Measurements on CrTe (P63/mmc) find a volume of 21.31 Å³/atom (diffraction). Within GGA-PBEsol, NiAs-type CrTe (space group P63/mmc) is found to have a mean atomic volume of 21 Å3/atom.

ZrSn3O8 (space group P2) was studied in GGA-PBE, where its mean atomic volume equals 13 Å3/atom.

Within PET-OMAD-S (machine-learned potential), InGaSeTe (space group P4/mmm) is found to have a mean atomic volume of 25 Å3/atom.

Experimentally, Se (P21/c) has a volume of 30.28 Å³/atom (diffraction). Within GGA-PBEsol, Se (space group Pmma) is found to have a mean atomic volume of 22 Å3/atom.

Within GGA-PBE, HfAl (space group P4/mmm) is found to have a mean atomic volume of 19 Å3/atom.

Within PET-OMat-S (machine-learned potential), In₂Y₃Al₃N₈ (space group Pm) is found to have a mean atomic volume of 14 Å3/atom.

Within PET-OMAD-S (machine-learned potential), ZrZn₃ (space group I4/mmm) is found to have a mean atomic volume of 16 Å3/atom.

FeNi₃B₂ (space group Fmm2) (+1.5% biaxial strain parallel to (100)) was studied in GGA-PBE, where its mean atomic volume equals 9 Å3/atom.

Within GGA-PBEsol, PdAg (space group Pm) is found to have a mean atomic volume of 15 Å3/atom.

Within GGA-PBE, Cd₃Be₃SSe₅ (space group P3m1) is found to have a mean atomic volume of 23 Å3/atom.

Li₂ScTa (space group Pmm2) (+1.5% axial strain in the [100] direction) was studied in vdW-DF2, where its mean atomic volume equals 20 Å3/atom.

La₂InPbSi₂ (space group Imm2) was studied in GGA-PBEsol, where its mean atomic volume equals 26 Å3/atom.

In the lab, Si3N4 (P31c) shows a volume of 10.49 Å³/atom (diffraction). alpha-silicon nitride was studied in MACE-MPA-0 (machine-learned potential), where its mean atomic volume equals 11 Å3/atom.

GaAl₄P₅ (space group R3m) was studied in GGA-PBEsol, where its mean atomic volume equals 20 Å3/atom.

Ag5Ti2F13 (space group C2/m) was studied in GGA-PBEsol, where its mean atomic volume equals 13 Å3/atom.

Within PET-OMat-S (machine-learned potential), In₃Ag₅O₄ (space group C2/m) (P = 6 GPa) (remark: doubtful: it relaxed to a cell whose proportions differ from the given one's by over 8%) is found to have a mean atomic volume of 18 Å3/atom.